{"compound": "AgOTe", "space_group": "P1, no. 1", "system": "-2% biaxial strain parallel to (001)", "method": "r2SCAN meta-GGA", "remark": "without LO-TO splitting", "highest optical phonon frequency at Γ [1/cm]": 666}
{"compound": "monoclinic barium carbonate", "space_group": "P2_1/m, no. 11", "method": "DFT (PBEsol)", "remark": "without LO-TO splitting", "highest optical phonon frequency at Γ [1/cm]": 1430, "expt.": "BaCO3 (Pnma): highest zone-centre phonon 1520 cm⁻¹ (unpolarised Raman)"}